DFT results

| compound | space group | case | method | remark | result | measured |
|---|---|---|---|---|---|---|
| hexagonal TaNi2 | P6/mmm, No. 191 | on the lattice of MoNi2 | r²SCAN | - | magnetization M 0.0 Bohr magnetons per atom | - |
| tetragonal ordered Ga0.75Al0.25P | P-4m2, No. 115 | +1.5% biaxial strain in the (001) plane | GFN1-xTB (tight binding) | - | volume per atom 23 A^3/atom | - |
| monoclinic Y2C3N6 | C2/m, No. 12 | -2.4% biaxial strain in the (001) plane | PET-OMat-S (machine-learned potential) | - | strain-induced change in total energy 7.632 meV/atom; average in-plane normal stress (+ tensile, − compressive) -4.068 GPa | - |
| monoclinic Na5CuO4 | C2/m, No. 12 | - | GGA-PBEsol | doubtful | directionally averaged hole effective mass (harmonic mean) 7.476 m0 | - |
| trigonal Ge2As2Te5 | P-3m1, No. 164 | - | LDA | - | formation enthalpy 0.0 eV per atom | - |
| Hf3Ru6InGa2 | Immm | - | r²SCAN | - | formation enthalpy -0.6 eV per atom | - |
| tetragonal CdSiBi2 | I-42d, No. 122 | - | GGA-PBEsol | - | volume per atom 33 A^3/atom | - |
| 3R-indium monoselenide | - | -0.8% uniaxial strain along [11-20] | SevenNet-l3i5+D3(BJ) (machine-learned potential) | - | volume per atom 30 A^3/atom | - |
| NaInSTe | Cc | - | WC | - | CBM effective mass 0.22 m0 | - |
| tetragonal TiTaWPt | P4mm, No. 99 | - | MACE-MPA-0 (machine-learned potential) | - | lowest optical phonon frequency at Γ (imaginary shown as negative) 88.84 1/cm | - |
| tetragonal RbAgSe | P4/nmm, No. 129 | - | PET-MAD-S 1.6 (machine-learned potential) | - | lowest optical phonon frequency at Γ (imaginary shown as negative) 46.08 1/cm | - |
| tetragonal BaAu2Ga2 | I4/mmm, No. 139 | - | SOGGA | - | lowest optical phonon frequency at Γ (imaginary shown as negative) 60.05 1/cm | - |
| orthorhombic Ba3MgO4 | Cmmm, No. 65 | - | rigid-ion Morse (force field) | - | bulk elastic modulus 56 GPa | - |
| rhombohedral InGeTe2 | R-3m, No. 166 | -1% uniaxial strain along [1-100] | r²SCAN | - | volume per atom 28 A^3/atom | - |
| cubic tetranickel nitride | - | +1.2% biaxial strain in the (001) plane | SCAN | doubtful: the cells may be in different spin or electronic states, so their differences needn't come from the stated change | DOS within ~0.2 eV of E_F 1.326 states/eV per atom; spin polarisation near the Fermi level -58.16 %; highest spin moment of any atom 0.830 μB | - |
| tetragonal ZrGaAl2 | I4/mmm, No. 139 | - | PET-OMAD-S (machine-learned potential) | without LO-TO splitting | highest Γ-point phonon frequency 300 1/cm | - |
| defect chalcopyrite manganese gallium selenide | - | -2.4% biaxial strain in the (001) plane | B3LYP | - | volume per atom 26 A^3/atom | unstrained MnGa2Se4 (I-4): volume 24.76 Å³/atom (diffraction) |
| rhombohedral Al4BNAs4 | R3m, No. 160 | - | HSE | - | CBM effective mass 0.15 m0 | - |
| orthorhombic AgBiSBr2 | Cmcm, No. 63 | on the lattice of AgBiSCl2 | r²SCAN | - | mean nearest-neighbor separation 2.664 angstrom; Br-site bond length averaged over the 10 nearest neighbours 3.278 angstrom | - |
| trigonal SrCa2Sb2 | P-3m1, No. 164 | - | LDA | - | elastic tensor component C13 27.92 GPa; elastic tensor component C33 35.26 GPa; elastic tensor component C44 27.34 GPa; isotropic Poisson ratio (VRH) 0.284; aggregate compressional wave velocity V_P 3.821 km s⁻¹; polycrystalline transverse sound velocity 2.100 km s⁻¹ | - |
| orthorhombic IrAgCu2Al4 | Cmm2, No. 35 | - | r²SCAN | - | e-ph coupling constant 0.536; conduction-electron mean free path at 300 K 5.960 nm | - |
| rhombohedral ordered In0.25Ga0.75N | R3m, No. 160 | - | HISS | - | calculated direct band gap 2.477 eV | In0.25Ga0.75N (alloy, wurtzite, P63mc): band gap 2.71 eV (film, spectroscopic ellipsometry) |
| IrPdO4 | Cmmm | +1.5% biaxial strain in the (001) plane | M06-SX | - | calculated electronic band gap 0.0 eV | - |
| Mo2H | C2/m | on the lattice of V2H | r²SCAN | - | mean nearest-neighbor separation 1.862 angstrom; first-shell ⟨d⟩ at the Mo site 1.862 angstrom | - |
| orthorhombic MnCo4Cd2In | Pmmm, No. 47 | on the lattice of MnCo4Al2In | r²SCAN | doubtful; without LO-TO splitting | highest Γ-point phonon frequency 325 1/cm | - |
| cubic lithium arsenide (Li3As) | Fm-3m, No. 225 | - | HSE | - | calculated electronic band gap 1.8 eV | - |
| Ti3Te2Se | R32 | - | HSE | - | polycrystalline shear modulus in the Voigt-Reuss-Hill approximation 71.90 GPa; VRH Young's modulus 177.0 GPa; elastic tensor component C11 162.4 GPa; elastic tensor component C12 64.27 GPa; elastic tensor component C13 76.15 GPa; elastic tensor component C33 251.1 GPa | - |
| tetragonal In2GaBi3 | I-4m2, No. 119 | on the lattice of In2GaSb3 | r²SCAN | - | mean nearest-neighbor separation 2.759 angstrom; Bi-site bond length averaged over the 4 nearest neighbours 2.781 angstrom | - |
| tetragonal CoMn2Ni | P4/mmm, No. 123 | on the lattice of CoPt2Ni | HSE | - | DOS within ~0.2 eV of E_F 0.384 states/eV per atom; spin polarisation near the Fermi level -45.95 %; highest spin moment of any atom 4.086 μB | - |
| orthorhombic FeRhNi4 | Amm2, No. 38 | - | MACE-MPA-0 (machine-learned potential) | - | lowest optical phonon frequency at Γ (imaginary shown as negative) 132.8 1/cm | - |
| monoclinic RbVOCl4 | C2, No. 5 | - | HSE | doubtful | CBM effective mass 3.54 m0 | - |
| Te5Se3O18 | R3 | - | rVV10 | doubtful | directionally averaged hole effective mass (harmonic mean) 2.600 m0 | - |